Task: estimate the PET-OMat-S (machine-learned potential) result for Rb2ScAgBr6 (space group Fm-3m) (+1.5% biaxial strain in the (111) plane).
Answer: E_strained − E_unstrained 1.451 meV atom⁻¹ and average in-plane normal stress (+ tensile, − compressive) 0.455 GPa

Q: What does DFT-PBEsol give for In6MoO12 (space group #148)?
A: The ΔHf is -1.68 eV/atom.

Q: What does PET-OMat-S (machine-learned potential) give for PbSnSSe (space group #25) ((001)-plane biaxial strain: -1.5%)?
A: The E_strained − E_unstrained is 3.007 meV atom⁻¹ and the average in-plane normal stress (+ tensile, − compressive) is -1.121 GPa.

Q: What does DFT-PBEsol give for Al4SbAs3 (space group P-43m)?
A: The average electron effective mass is 0.14 m0.

Q: What does PBE+D3(BJ) give for ScAl2P2As (space group #187)?
A: The density is 2.694 g cm⁻³, the mean nearest-neighbour (NN) spacing is 2.432 Å, the cell parameter a is 4.190 Å, the lattice constant c is 9.560 Å and the mean distance d_avg of the 4 nearest atoms from the Al site is 2.463 Å.

Task: estimate the PET-OMat-S+D3(BJ) (machine-learned potential) result for ordered Sc0.75In0.25N (space group #166).
Answer: E − E(P2/m ordering) -8.393 meV atom⁻¹

Task: estimate the GFN1-xTB (tight binding) result for SiSn (space group R3m) (-0.5% biaxial strain in the (0001) plane).
Answer: mean atomic volume 27.0 Å^3/atom

Task: estimate the HSE06@PBE result for CdMg5Te6 (space group #5) (uniaxial [010] strain of +1%).
Answer: theoretical direct band gap 1.803 eV

Task: estimate the PET-OMAD-S (machine-learned potential) result for TiO2 (space group #154) ((0001)-plane biaxial strain: +0.8%).
Answer: E_strained − E_unstrained 0.484 meV atom⁻¹ and average in-plane normal stress (+ tensile, − compressive) 0.503 GPa

Q: What does MACE-MPA-0 (machine-learned potential) give for Li4MoRu3P4 (space group Amm2)?
A: The mean atomic volume is 15.7 Å^3/atom.

Task: estimate the MACE-MPA-0 (machine-learned potential) result for In7P3Sb4 (space group Imm2) (-0.5% uniaxial strain along [100]).
Answer: E_strained − E_unstrained 0.136 meV atom⁻¹ and uniaxial tensile stress (negative in compression) -0.276 GPa

Task: estimate the DFT-PBEsol result for ordered Ge0.2Si0.8C (space group #160) (at a pressure of 2.5 GPa).
Answer: electronic DOS in a window of about ±0.2 eV centered on the Fermi energy 0.159 states/eV per atom

Q: What does PET-OMat-S (machine-learned potential) give for ordered Ta0.375Nb0.625N (space group #156) ((0001)-plane biaxial strain: +1.5%)?
A: The E_strained − E_unstrained is 10.88 meV atom⁻¹ and the average in-plane normal stress (+ tensile, − compressive) is 10.19 GPa.

Task: estimate the DFT (LDA) result for a two-dimensional (2D) nanosheet of YI3.
Answer: ionization energy 6.51 eV

Task: estimate the DFT (LDA) result for ZnTe (space group #181).
Answer: mean atomic volume 24.7 Å^3/atom
In experiments on ZnTe (F-43m), the volume is 28.08 Å³/atom (diffraction).

Task: estimate the DFT-r2SCAN result for ZrSi4N5 (space group R-3m).
Answer: electronic DOS in a window of about ±0.2 eV centered on the Fermi energy 0.237 states/eV per atom

Q: What does PBE0@PBE give for a sheet of Bi3SbSe2Te4 (+0.75% biaxial strain in its plane)?
A: The theoretical direct band gap is 2.258 eV.

Task: estimate the DFT-PBEsol result for ordered Ge0.6Si0.4 (space group #166) ((0001)-plane biaxial strain: +1.2%).
Answer: mh* (harmonic average over directions) 0.124 m0, E_strained − E_unstrained 3.442 meV atom⁻¹ and average in-plane normal stress (+ tensile, − compressive) 2.180 GPa

Task: estimate the GFN1-xTB (tight binding) result for ordered Sn0.1Si0.4Ge0.5 (space group #8) (uniaxial [001] strain of +2.4%).
Answer: mean atomic volume 24.2 Å^3/atom

Q: What does DFT-PBE give for Mg2Tb3Nd5Ni2 (space group #216)?
A: The cell parameter a is 13.88 Å.

Task: estimate the DFT-PBE result for La2Ni15In11 (space group #8).
Answer: magnetic moment per atom 0.00 μB/atom

Q: What does PET-OMat-S (machine-learned potential) give for TaTiSi2 (space group #65) ((001)-plane biaxial strain: -3%) (remark: without LO-TO splitting)?
A: The ω_max(Γ) is 379 cm⁻¹.

Q: What does DFT-PBEsol give for PtAu (space group #166) ((0001)-plane biaxial strain: -0.8%)?
A: The theoretical bandgap is 0.00 eV.
When unstrained Au0.5Pt0.5 (alloy) is measured, the band gap is 0 eV (metallic, no gap).

Q: What does SevenNet-l3i5 (machine-learned potential) give for TiNbGe2Si2 (space group #5)?
A: The mean atomic volume is 15.4 Å^3/atom.